Crystal & Symmetry & lab value & Theory & Result \\
\hline
YScCu10 & Pmmm & - & r²SCAN & shear modulus G 51.1 GPa; tensile modulus 135 GPa; Poisson coefficient 0.32; ρ 7.55 g/cm³; bulk modulus (K) 128 GPa; elastic anisotropy (universal index) 0.05 \\
Ga2LaZn & Pnma & - & r²SCAN & atomic volume 21 Å3/atom \\
AgPdZn4 & C2/m & - & r²SCAN & CIE L* 87; colour parameter a* 1; CIELAB b* 13; CIELAB chroma C* 13 \\
Yb5Fe4Al17Si6 & P4/mmm & - & r²SCAN & mean Yb Bader volume 15.5 Å^3; mean Fe Bader volume 20.4 Å^3; mean Al Bader volume 13.7 Å^3; mean Si Bader volume 19.7 Å^3 \\
Hg3S2Tl2 & Cmmm & - & r2SCAN+rVV10 & calculated minimum vertical band gap in the presence of SOC 0.82 eV \\
PSeTe2Y4 & P2/m & - & r2SCAN+rVV10 & bulk resistivity times mean free path along the axis where the product is largest 45.2 ×10⁻¹⁶ Ω m² \\
C14H14Cl2CuN2O2 & P-1 & - & r2SCAN+rVV10 & first-neighbor distance r(H–C) 1.08 Å; first-neighbor distance r(C–O) 1.22 Å; first-neighbor distance r(N–C) 1.33 Å; first-neighbor distance r(N–Cu) 1.97 Å; first-neighbor distance r(Cu–Cl) 2.34 Å \\
O6Pd2Sn & C2/m & - & r2SCAN+rVV10 & number of electrons in occupied 2p states per O atom 4.8; normalized first moment of the occupied O 2p projected density of states about the VBM -3.02 eV \\
AgCd2InS4 & I-42m & - & r2SCAN+rVV10 & electron DOS effective mass 0.15 mₑ; N_c at 300 K 1.4e+18 cm^-3; energy difference between the first and second conduction bands 2.16 eV; effective hole mass 0.88 mₑ; valence-band density-of-states effective mass 0.97 mₑ; N_v at 300 K 2.4e+19 cm^-3 \\
PtRh9W2 & P4/mmm & - & r²SCAN & real part of the dielectric function at 633 nm -18; imaginary permittivity ε″ at 633 nm 47 \\
Li2Ti6O13 & C2/m & band gap 3.52 eV (powder) & HSE06 & calculated E_g^dir 4.63 eV; calculated fundamental gap including spin–orbit effects 4.63 eV \\
Li2Sn5 & P4/mbm & - & r²SCAN & mean Li Bader volume 3.9 Å^3; mean Sn Bader volume 31.3 Å^3 \\